DFT results

Calculations on hexagonal Pm2O3 with DFT-r2SCAN yield a volume of 15.0 Å³/atom.

Calculations on CsScTe2 (space group R-3m, #166) with r2SCAN+rVV10 yield a volume of 35.4 Å³/atom.

Calculations on Cu2Ni2VW3O16 (space group P2, #3) with DFT-r2SCAN yield a volume of 10.3 Å³/atom.

Calculations on zinc-blende BP with DFT-r2SCAN yield a volume of 11.7 Å³/atom. As measured, it has a volume of 11.77 Å³/atom (diffraction).

Calculations on Ba4Sr4Y4Al3SiO17N2F (space group P1, #1) with DFT-r2SCAN yield a volume of 14.1 Å³/atom.

Calculations on Co5Ge (space group P-3m1, #164) with DFT-r2SCAN yield a volume of 11.3 Å³/atom.

With DFT-r2SCAN, we obtain for Li4Sr3Si2N6 (space group C2/m, #12) a volume of 12.7 Å³/atom.

With DFT-r2SCAN, we obtain for LaTaC2 (space group Pnma, #62) a volume of 15.7 Å³/atom.

Calculations on Cd16Zn16OTe31 (space group Cmm2, #35) with DFT-r2SCAN yield a volume of 31.0 Å³/atom.

Calculations on KHf2N3 (space group P-3m1, #164) with DFT-r2SCAN yield a volume of 13.9 Å³/atom.

With DFT-r2SCAN, we obtain for Mg2Zn7InSbTeO16 (space group C2221) a volume of 11.3 Å³/atom.

With r2SCAN+rVV10, we obtain for Hf2Bi (space group I4/mmm) a volume of 22.9 Å³/atom.

Calculations on MgFeTa4O12 (space group Cmmm, #65) with DFT-r2SCAN yield a volume of 11.5 Å³/atom.

Calculations on Ca17PbO18 (space group P4/mmm, #123) with DFT-HSE06 yield a volume of 14.1 Å³/atom.

Calculations on LiBiZn7Sn3O16 (space group P2, #3) with DFT-r2SCAN yield a volume of 11.6 Å³/atom.

With r2SCAN+U, we obtain for Lu2Ni2O7 (space group Fd-3m) a volume of 10.3 Å³/atom.

Calculations on TlRhO2(OH)2 (space group C2/c, #15) with r2SCAN+rVV10 yield a volume of 10.6 Å³/atom.

Calculations on Cs6Pb5AuBr18 (space group P-1, #2) with r2SCAN+rVV10 yield a volume of 38.0 Å³/atom.

With r2SCAN+rVV10, we obtain for Nb3TeI7 (space group P3m1) a volume of 32.2 Å³/atom.

Calculations on NaAlSiTeSe2S (space group P1) with r2SCAN+rVV10 yield a volume of 27.2 Å³/atom.

With DFT-r2SCAN, we obtain for MoBe2 (space group Fd-3m, #227) a volume of 10.4 Å³/atom.

Calculations on Cs3Bi2Ta3O12 (space group R-3m, #166) with DFT-r2SCAN yield a volume of 20.5 Å³/atom.

With DFT-r2SCAN, we obtain for Zr2Ni2Cu5 (space group C2/m, #12) a volume of 13.4 Å³/atom.

With DFT-r2SCAN, we obtain for HfNi6Si4 (space group P-6m2, #187) a volume of 11.9 Å³/atom.

Calculations on CsCu2NbSe2S2 (space group Cc, #9) with r2SCAN+rVV10 yield a volume of 25.9 Å³/atom.

Calculations on Mg2Zn2CrN4S (space group C2, #5) with DFT-r2SCAN yield a volume of 13.0 Å³/atom.

With DFT-r2SCAN, we obtain for PtW2N3 (space group P-6m2, #187) a volume of 11.0 Å³/atom.

Calculations on Mg2Nb2O7 (space group P1, #1) (spin-unpolarized) with r2SCANh yield a volume of 12.7 Å³/atom.

With r2SCAN+rVV10, we obtain for Rb2S2 (space group P-62m, #189) a volume of 33.8 Å³/atom. Measurements on Rb2S2 (R-3m) find a volume of 39.38 Å³/atom (diffraction).

With DFT-r2SCAN, we obtain for Li2CaSn (space group Fm-3m) a volume of 20.7 Å³/atom.

With DFT-r2SCAN, we obtain for InWO4F (space group C2/c, #15) a volume of 16.3 Å³/atom.

Calculations on Mg3Zn12AlOF31 (space group Cm, #8) with r2SCAN+rVV10 yield a volume of 11.2 Å³/atom.